At the optPBE-vdW level, C28H18N2O2 in P21/c shows a calculated bandgap energy of 0.56 eV. As measured, C28H18N2O2 (P21/c) has an optical gap of 1.7 eV (film, UV-vis absorption edge). According to PBEsol, Ni₈Co₂Ir in No. 12 (under uniaxial strain of -2% in the [010] direction) has a calculated bandgap energy of 0.00 eV. At the HSE06 level, wolframite TaInO₄ in No. 13 shows a calculated bandgap energy of 5.26 eV. According to HSE06, NiIrMnTa in No. 47 has a calculated bandgap energy of 0.00 eV. At the HSE06+D3 level, chrysene (C₁₈H₁₂) (under 0.5 GPa) shows a calculated bandgap energy of 3.15 eV. As measured, C18H12 (C2/c) at ambient pressure has an optical gap of 3.3 eV (20 K, transmission EELS). According to r2SCAN, Ga₂CdPtBa in No. 119 (under uniaxial strain of -1.5% in the [110] direction) has a calculated bandgap energy of 0.00 eV. According to PBEsol+D3(BJ), cubic antiperovskite Ca₃GeO (under 3 GPa) has a calculated bandgap energy of 0.00 eV. As measured, Ca3GeO (Imma) has an optical gap of 0.8 eV (from a Tauc plot for a direct gap, at room temperature, by diffuse reflectance, on a pressed powder). According to HSEsol+SOC, TaCo in Pmma has a calculated bandgap energy of 0.00 eV. According to HSE06, Ti₂N₂O in No. 164 has a calculated bandgap energy of 1.12 eV. At the PBEsol level, CdSn2Se2Te in Cmc21 (on the lattice of PbSn2Se2Te) shows a calculated bandgap energy of 0.00 eV. At the mBEEF level, Al₆BP₇ in No. 160 shows a calculated bandgap energy of 1.51 eV. According to HSE06, ZnRh₂Nb in No. 225 has a calculated bandgap energy of 0.00 eV. According to HSE12, In₂TlRbICl₃ in No. 6 has a calculated bandgap energy of 2.94 eV. At the PBEsol level, Pd₅Pt₄ in No. 139 shows a calculated bandgap energy of 0.00 eV. At the PBEsol+DMFT level, Rh5PtNi4 in P3m1 (-3.6% uniaxial strain along [0001]) shows a calculated bandgap energy of 0.00 eV. According to PBEsol+DMFT, InPd₆Mn in No. 65 has a calculated bandgap energy of 0.00 eV. According to GAM, TcKCl₆ in No. 166 (shear strain of +3.38% between the [1-100] and [11-20] directions) has a calculated bandgap energy of 0.00 eV. At the PBE0-1/3 level, Pb2HfZrF12 in C222 shows a calculated bandgap energy of 8.00 eV. At the mBEEF level, Cs₂SiCl₅Br in No. 107 shows a calculated bandgap energy of 3.62 eV. According to r²SCAN+SOC, LaNiCoSn2 in P4/nmm has a calculated bandgap energy of 0.00 eV. According to DD-r²SCANH, Tl₂NaKCl₈ in No. 82 (under uniaxial strain of -3% in the [100] direction) has a calculated bandgap energy of 4.79 eV. At the HSE06+D3 level, C₈H₈O₂Te₂ in No. 2 (biaxially strained by +1% in the (001) plane, cell otherwise fixed) shows a calculated bandgap energy of 1.24 eV. According to HSE06, Sr4In5La in P4/mmm has a calculated bandgap energy of 0.00 eV. At the PBE0 level, As₄GeS₈ in No. 216 (under 4.5 GPa) shows a calculated bandgap energy of 2.19 eV. According to HSE06, SnPbSrO₄ in No. 63 has a calculated bandgap energy of 3.92 eV. According to r2SCAN, InNb₃ in No. 223 (-2% (001) biaxial strain) has a calculated bandgap energy of 0.00 eV. In experiments on unstrained InNb3 (Pm-3n), the band gap is 0 eV (a metal, no gap). At the HSE06 level, VGaSe₄ in No. 30 shows a calculated bandgap energy of 0.00 eV. At the LDA level, GaRu₃ in No. 221 (in the unit cell of Fe₃Ga) shows a calculated bandgap energy of 0.00 eV. According to HISS, SnInIrCa in No. 36 (under 2 GPa) has a calculated bandgap energy of 0.00 eV. At the PBEsol+DMFT level, Mn3FeAl4 in P4/mmm (-4.5% uniaxial strain along [001], other dimensions held) shows a calculated bandgap energy of 0.00 eV. At the vdW-DF2 level, AlBiTe in Cmc21 (on the lattice of AlBiSe) shows a calculated bandgap energy of 0.00 eV. At the BEEF-vdW level, Bi₃Au₄Sb in No. 139 shows a calculated bandgap energy of 0.00 eV.